{"formula": "C5H5N5O5", "sg": "C2/c, monoclinic", "xc": "r²SCAN+rVV10", "average volume per atom [A^3/atom]": 9, "experimental value": "volume = 9.46 Å³/atom (293 K, diffraction)"}